First-principles data

formula & space group & case & theory & remark & calculated minimum direct band gap [eV] & experimental value \\
\hline
lead calcium molybdenum oxide (Pb2CaMoO6) & Fm-3m & in the unit cell of Ba2CaMoO6 & HSE06@PBE & - & 3.419 & - \\
AlGa2N3 & Cmc21 & +1.2% uniaxial strain along [010] & GLLB-SC & - & 4.206 & AlGa2N3 (alloy, P63mc): band gap = 4.09 eV (film, photoluminescence peak) \\
yttrium scandium tantalum oxide (YScTa2O8) & P2 & - & HSE03 & - & 5.546 & - \\
TlYRbCsCl6 & F-43m & in the unit cell of CsRbScTlCl6 & DFT-PBEsol & - & 3.415 & - \\
CdPtH6 & R-3 & - & HSE06@PBE & - & 3.289 & - \\
gallium aluminum nitride (GaAlN2) & P3m1 & -0.5% equibiaxial strain in (0001) & DFT-HSE06 & - & 4.162 & - \\
InGaAs2 & P3m1 & - & DFT-HSE06 & - & 0.440 & Ga0.5In0.5As (alloy, F-43m): band gap = 0.81 eV \\
Cd2PbSeTe2 & Imm2 & - & GLLB-SC & - & 1.959 & - \\
titanium tungsten oxide (TiWO5) & Pm & in the unit cell of ZrWO5 & DFT-PBEsol & - & 1.404 & - \\
LiNaClI & P4/mmm & - & HSE06@PBE & - & 5.631 & - \\
lithium tantalum niobium oxide (Li2TaNbO6) & R-3 & +2% equibiaxial strain in (0001) & LAK & - & 3.507 & - \\
K2Si4O9 & P-1 & - & PBE+D3(BJ) & - & 4.671 & - \\
SiO2 & Pna21 & +3% equibiaxial strain in (001) & HSE06@PBE & - & 7.239 & unstrained SiO2 (P42/mnm): optical gap = 8.75 eV (single crystal, 290 K, optical absorption threshold) \\
wurtzite CdTe & P63mc & -3% biaxial strain in the (0001) plane, other dimensions held & HSE06@PBE & - & 1.415 & CdTe (P63mc): band gap = 1.47 eV (film, UV-Vis absorption) \\
cadmium zinc telluride (CdZnTe2) & R3m & shear strain of +2.25% between the [1-100] and [11-20] directions & HSE06@PBE & - & 1.474 & - \\
barium zirconium titanium oxide (Ba2ZrTiO6) & Amm2 & - & DFT (LDA) & - & 3.038 & - \\
ZrTiO4 & P21/m & at 6 GPa & DFT-r2SCAN & doubtful: the cell's symmetry or starting geometry may have kept it from a lower structure & 3.425 & ZrTiO4 (alloy, Pbcn) at ambient pressure: band gap = 3.65 eV (diffuse reflectance at room temperature) \\
Ga4PN3 & P-43m & - & r²SCANh & - & 0.621 & - \\
CuPt-ordered AlGaAs2 & - & under an applied pressure of 1 GPa & PBE0@PBE & - & 2.332 & - \\
Ca4SeTe3 & P-4m2 & - & HSE06@PBE & - & 3.271 & - \\
Al2Ga4P5As & Pmm2 & under an applied pressure of 2 GPa & r²SCAN0+D4 & - & 3.044 & - \\
indium lead telluride (In4PbTe3) & I4/mcm & - & PBE0 & doubtful: the k-points may have missed a band edge, or a crossing of bands & 1.249 & - \\
TiSiO4 & C2 & -1% equibiaxial strain in (001) & HSE06+D3(BJ)-ATM & - & 5.799 & - \\
AlGa7P3As5 & Pm & +2% equibiaxial strain in (001) & DFT-PBEsol & - & 0.616 & - \\